First-principles data

When monoclinic Cd5P2I4 (space group Pm) is calculated with r2SCAN+rVV10, the average volume per atom is 34 Å³ per atom.
In the lab, GaS (P63/mmc) shows a volume of 21.57 Å³/atom (diffraction). When orthorhombic GaS (space group Pnnm) is calculated with r2SCAN, the average volume per atom is 23 Å³ per atom.
We ran r2SCAN on RbNaAl2(CN2)4 (space group P4122) and found that its average volume per atom is 15 Å³ per atom.
We ran PBEsol on rhombohedral BiAsSe2 (space group R-3m) and found that its average volume per atom is 26 Å³ per atom.
When tetragonal ordered Zr0.5Ti0.5O2 (space group I4_1/a) is calculated with r2SCAN, the average volume per atom is 11 Å³ per atom.
We ran r2SCAN on trigonal Sr2Al2TiGeO6(BO3)2 (space group P-3) and found that its average volume per atom is 12 Å³ per atom.
When orthorhombic HgAsP (space group I2_12_12_1) is calculated with r2SCAN, the average volume per atom is 24 Å³ per atom.
When monoclinic DySb3Se6 (space group P2_1/m) is calculated with r2SCAN+rVV10, the average volume per atom is 27 Å³ per atom.